Calculated properties

Q: What does r2SCAN give for MoTaN2 (P63/mmc)?
A: The mean atomic volume is 10.4 Å3/atom.

Q: What does PBEsol give for W (Im-3m)?
A: The mean atomic volume is 15.7 Å3/atom.
Experiment gives W (Im-3m) a volume of 15.85 Å³/atom (diffraction).

Task: estimate the LDA result for Al2NP (P3m1) ((0001) biaxial strain, ε = -1%).
Answer: mean atomic volume 14.4 Å3/atom

Q: What does PBEsol give for V3CN2 (C2/m)?
A: The mean atomic volume is 8.5 Å3/atom.

Q: What does PET-OMAD-S (machine-learned potential) give for NbAg (Pmma)?
A: The mean atomic volume is 17.0 Å3/atom.

Task: estimate the PET-OMat-S (machine-learned potential) result for hexagonal RbMgF3 ((0001) biaxial strain, ε = +2.4%).
Answer: mean atomic volume 15.2 Å3/atom

Q: What does PBEsol give for Ag2CuSn (Pmn21) ((100) biaxial strain, ε = +0.8%)?
A: The mean atomic volume is 16.9 Å3/atom.

Q: What does PBE give for BiTe (R-3m)?
A: The mean atomic volume is 33.7 Å3/atom.
When BiTe (P-3m1) is measured, the volume is 33.89 Å³/atom (diffraction).